NbNiRh in P6_3/mmc was studied in DFT (r2SCAN), where its mean atomic volume equals 13.9 Å³/atom.
HfMgSc in P4/nmm was studied in r2SCAN+rVV10, where its mean atomic volume equals 22.7 Å³/atom.
Experimentally, BTi (Pnma) has a volume of 10.67 Å³/atom (diffraction). Within DFT (r2SCAN), BTi in I4_1/amd is found to have a mean atomic volume of 10.6 Å³/atom.
Experiment gives unstrained CuO (C2/c) a volume of 10.13 Å³/atom (diffraction). zincblende CuO (uniaxially strained by +1.2% along [110]) was studied in DFT (PBEsol), where its mean atomic volume equals 11.0 Å³/atom.